Calculated properties

Task: estimate the CAM-B3LYP+SOC result for In2Ti2O7 (C2/m) (-3% biaxial strain in the (001) plane, other dimensions held).
Answer: computed minimum direct band gap 8.283 eV, strain energy Es 29.41 meV atom⁻¹ and mean in-plane stress σ∥ (positive = tensile) -12.20 GPa

Q: What does PBEsol+SOC give for β-vanadia?
A: The computed minimum direct band gap is 1.771 eV.
As measured, V2O5 (Pmmn) has a smallest direct gap of 2.3 eV (powder, diffuse reflectance).

Task: estimate the GW (G₀W₀@HSE06) result for Nb₂Pb₃O₈ (R3̄m) (lattice parameters set to Ba₃Nb₂O₈ values).
Answer: computed minimum direct band gap 4.721 eV

Task: estimate the r2SCAN result for BiY₃Ba₄O₁₀ (P1).
Answer: computed minimum direct band gap 3.552 eV

Q: What does HSE06 give for M-yttrium tantalate (C2/c) (+2% uniaxial deformation along [100])?
A: The computed minimum direct band gap is 5.951 eV, the strain energy Es is 3.016 meV atom⁻¹ and the applied uniaxial stress (σ > 0 for tension) is 3.750 GPa.
Measurements on unstrained YTaO4 (C2/c) find an optical gap of 5.0 eV (single crystal, absorption edge from Tauc plots of polarized transmittance).

Q: What does HSE06 give for In2Al2P3As (R3m)?
A: The computed minimum direct band gap is 1.775 eV.

Q: What does HSE06 give for LiYS₂ (P2/m)?
A: The computed minimum direct band gap is 3.341 eV.

Q: What does r²SCANh give for K2SnBr4 (C2/m)?
A: The computed minimum direct band gap is 3.374 eV.